First-principles data

| compound | symmetry | case | lab value | functional | remark | result |
|---|---|---|---|---|---|---|
| Fe3IrSi4 | R3 | Ge substituting for Si (next to 6 Fe, 1 Ir and 6 Si), 1 in 16 | - | DFT-r2SCAN | - | lattice parameter a 6.415 Å; length of lattice vector c 7.871 Å; lattice volume change on a per-atom basis 0.856 % |
| Pt2S3Se | - | sheet | - | DFT-PBEsol | - | E_vac − E_CBM 4.5 eV |
| PtPd2Ge4 | R-3m | - | - | DFT-HSE06 | - | calculated bandgap energy 0.0 eV |
| Ru5CoAl6 | P4/mmm | neutral Ru-site vacancy (site 3 of 3), 24 atoms per supercell | - | DFT-r2SCAN | - | D(E) averaged from about 0.4 eV below to about 0.4 eV above E_F 0.631 states/eV per atom |
| CsLiCdO2 | C2/m | - | - | DFT-r2SCAN | - | B_0 49 GPa |
| Sc4BiSb2 | I-42d | neutral H interstitial, 28-atom cell, from the pure elements | - | optB88-vdW | doubtful: it includes the strain energy of another functional's geometry | formation energy -0.2 eV |
| InGaB2As4 | P1 | - | - | SevenNet-0 (machine-learned potential) | - | B_0 75 GPa |
| La2CrGa6 | Fm-3m | (110) surface, 9.4 Å film | - | DFT-PBEsol | not the ground state | magnetic moment per atom 0.4 μB/atom |
| 1T-zirconium(IV) telluride | P-3m1 | - | - | rev-vdW-DF2 | - | D(E) averaged from about 0.4 eV below to about 0.4 eV above E_F 0.340 states/eV per atom |
| BaGa2Si2 | Cmcm | neutral Si-site vacancy, 30 atoms per supercell, pure elements as reference | - | DFT-r2SCAN | - | formation energy 1.5 eV |
| Sr2AuAl7 | P4mm | neutral interstitial Au, 40 atoms per supercell, pure elements as reference | - | DFT-HSE06 | doubtful: it includes the strain energy of another functional's geometry | formation energy 1.2 eV |
| calcium pyroselenite (CaSe2O5) | C2/c | (001) surface, 8.0 Å thick film | - | HISS | - | calculated direct band gap 5.874 eV |
| CrIr2Rh | I-4m2 | - | - | DFT-HSE06 | - | D(E) averaged from about 0.2 eV below to about 0.2 eV above E_F 0.608 states/eV per atom; spin polarisation of the electronic states near the Fermi level 26.26 %; highest spin moment of any atom 3.205 μ_B |
| zircon-type holmium vanadate | - | - | volume = 13.30 Å³/atom (diffraction) | DFT-PBEsol | - | atomic volume 13 Å³/atom |
| Y8Pt3PSe4 | R-3m | neutral interstitial Pt, 32 atoms per supercell | - | HISS | - | D(E) averaged from about 0.4 eV below to about 0.4 eV above E_F 0.462 states/eV per atom |
| V8Ru | I4/mmm | (101) surface, 11.2 Å thick film | - | HISS | doubtful: it includes the strain energy of another functional's geometry | surface energy σ 3.0 J/m2 |
| distrontium stannate (Sr2SnO4) | Cmce | substitutional Re on the Sn site, substituted fraction x = 1/4 | - | r2SCAN+rVV10 | - | total magnetic moment per cell 3 μ_B; highest spin moment of any atom 1.658 μ_B |
| Co2PdNi4 | R-3m | - | - | EAM (force field) | - | B_0 174 GPa |
| La8As4Sb3P | I4/mmm | - | - | PET-MAD-S 1.6 (machine-learned potential) | - | B_0 56 GPa |
| IrCoCuAl | - | (110) film, about 8 Å thick, with Ni for the outermost Al | - | DFT-PBEsol | - | D(E) averaged from about 0.2 eV below to about 0.2 eV above E_F 1.059 states/eV per atom; spin polarisation of the electronic states near the Fermi level -51.45 %; highest spin moment of any atom 1.835 μ_B |
| Ba2Au3CuAs4 | C222 | substitutional Cd on the Au site (5-fold site), substituted fraction x = 1/9 | - | OFR2 | - | D(E) averaged from about 0.4 eV below to about 0.4 eV above E_F 0.361 states/eV per atom |
| B3PAsSb | Cm | (010) surface, 3.4 Å film | - | MS1 | - | ionization potential 5.6 eV |
| Cu6V2S4TeSe3 | Cm | - | - | DFT-r2SCAN | - | density ρ 4.818 g/cm3; mean nearest-neighbour (NN) spacing 2.279 Å; lattice parameter a 13.31 Å; b-axis lattice constant 7.974 Å; length of lattice vector c 7.651 Å; ∠(a, c) of the conventional cell 124.1 ° |
| Cu2SiSe3 | Cmc21 | - | - | DFT-HSE06 | - | calculated bandgap energy 1.8 eV |
| WMn2 | P63/mmc | - | - | DFT-PBEsol | - | B_0 329 GPa |
| TiP2S6 | R3 | - | - | HSEsol | - | calculated bandgap energy 2.2 eV |
| LaPTe | Pnma | - | - | DFT-r2SCAN | - | formation enthalpy -1.4 eV/atom |
| Zr3O2 | R-3c | - | - | SevenNet-l3i5 (machine-learned potential) | without LO-TO splitting | highest-frequency Γ mode without LO–TO splitting 500 cm-1 |
| Y5NiPb3 | P63/mcm | neutral Pb-site vacancy, 36 atoms per supercell, pure elements as reference | - | DFT-r2SCAN | - | formation energy 3.0 eV |
| Mo3WCr9 | R3m | - | - | DFT-r2SCAN | - | D(E) averaged from about 0.4 eV below to about 0.4 eV above E_F 1.078 states/eV per atom; mixing energy relative to W4Cr9 and Mo4Cr9 in the R-3m structure 1.368 meV per atom |
| Ba3Mg4La | P4/mmm | (110) surface, 11.7 Å film | - | DFT-HSE06 | - | D(E) averaged from about 0.2 eV below to about 0.2 eV above E_F 0.963 states/eV per atom |
| MgTaN2 | I41/amd | - | - | DFT-PBEsol | - | D(E) averaged from about 0.2 eV below to about 0.2 eV above E_F 0.217 states/eV per atom |